Computed values

Calculations on SnAlTi6C2 (Fm-3m, no. 225) with r²SCAN yield a V/N of 14.8 Å^3/atom.

Calculations on Sr4BiSbBr2 (P21/m) with PET-OMat-S (machine-learned potential) yield a V/N of 38.4 Å^3/atom.

With r²SCAN, we obtain for FeNb6Sb2 (P-62m, no. 189) (with the lattice vectors of Nb6FeBi2) a mean nearest-neighbour (NN) spacing of 2.723 Å and a ⟨d⟩ from the Sb site to its 9 NNs of 2.912 Å.

Experimentally, InRh (Pm-3m) has a volume of 16.32 Å³/atom (diffraction). With SG4, we obtain for CsCl-type InRh a V/N of 16.2 Å^3/atom.

Calculations on Ni2Pt3Co2 (I4mm, no. 107) (uniaxially strained by -1.2% along [110]) with GGA-PBEsol yield a V/N of 12.5 Å^3/atom.

With PBEsol+DMFT, we obtain for Co3Fe3Mn2Hf4 (C2/m, no. 12) a calculated E_gap of 0.00 eV.

Calculations on TiZnCl6 (Fm-3m, no. 225) with GGA-PBEsol (remark: doubtful) yield a directional harmonic mean hole mass ⟨1/mh*⟩⁻¹ of 1.273 m0.

Calculations on NbMnO3 (R-3c, no. 167) with r²SCAN yield a mass density of 5.594 g/cm3, a mean nearest-neighbour (NN) spacing of 2.039 Å, an a-axis lattice constant of 5.363 Å, a c lattice constant of 14.01 Å and a ⟨d⟩ from the Mn site to its 3 NNs of 2.038 Å.

Calculations on Ga2AlPS3 (Cm) with r²SCAN yield a formation energy from the elements of -0.85 eV/atom.

Calculations on AlGaAu2Sr (I-4m2, no. 119) (with the lattice vectors of SrPt2GaAl) with GGA-PBEsol yield a D(E) averaged from about 0.2 eV below to about 0.2 eV above EF of 0.469 states/eV per atom.

With GGA-PBEsol, we obtain for Pd2Co (Immm, no. 71) (+−+− spin arrangement) a D(E) averaged from about 0.4 eV below to about 0.4 eV above EF of 1.388 states/eV per atom and a maximum site-projected spin moment of 1.971 Bohr magnetons.

Calculations on SnInAlMgO6 (R3, no. 146) with HSE yield a calculated E_gap of 4.36 eV.

Calculations on Mo5Ta3 (R32, no. 155) with TM yield a D(E) averaged from about 0.2 eV below to about 0.2 eV above EF of 0.806 states/eV per atom.

Calculations on NbSn2HfS8 (C2/m, no. 12) with r²SCAN yield a formation energy from the elements of -0.93 eV/atom.

Experiment gives Mn (I-43m) at ambient pressure a volume of 12.21 Å³/atom (298 K, diffraction). With GGA-PBEsol, we obtain for hcp manganese (P6_3/mmc, no. 194) (HCP input structure, pressure 10 GPa) a V/N of 10.0 Å^3/atom.

With TASK, we obtain for a two-dimensional crystal of Re2S2SeTe (with the lattice vectors of W2S2SeTe) a D(E) averaged from about 0.2 eV below to about 0.2 eV above EF of 0.329 states/eV per atom.

With evGW0@PBEsol, we obtain for Hf2SiGeO8 (Cmmm, no. 65) a calculated direct gap Eg,dir of 3.767 eV.

With EAM (force field), we obtain for Al6Fe5 (Immm, no. 71) a lowest ω_opt(Γ) (< 0 if imaginary) of -39.92 cm-1.

With GGA-PBEsol, we obtain for RuAgF6 (P-31c) (at 10 GPa) (remark: doubtful: the gap is so narrow that the bands may be inverted) a directional harmonic mean hole mass ⟨1/mh*⟩⁻¹ of 3.408 m0.

With HSE, we obtain for Zn4SnS3Se2 (Imm2, no. 44) a calculated direct gap Eg,dir of 1.887 eV.

Calculations on Cu2HgBaP2 (P-3m1, no. 164) with HSE (remark: doubtful: it includes the strain energy of another functional's geometry) yield a formation energy from the elements of -0.33 eV/atom.

In experiments on TaBiBa2O6 (R-3), the band gap is 3.2 eV (film, 40 nm, optical absorption). With DFT-LDA, we obtain for rhombohedral TaBiBa2O6 ([1-100], [0001] shear strain component = +2.4%) a calculated direct gap Eg,dir of 2.537 eV.

With HSE, we obtain for GaAl3BP5 (Cm, no. 8) (uniaxially strained by -2% along [001]) a first-shell B bond distance (max.) of 2.151 Å and a mean lateral strain ε_lat of 0.628 %.

Calculations on Cu3FeZr4 (P4/mmm, no. 123) with SevenNet-0 (machine-learned potential) (remark: doubtful: it relaxed to a cell whose proportions differ from the given one's by over 8%) yield a formation energy from the elements of -0.13 eV/atom.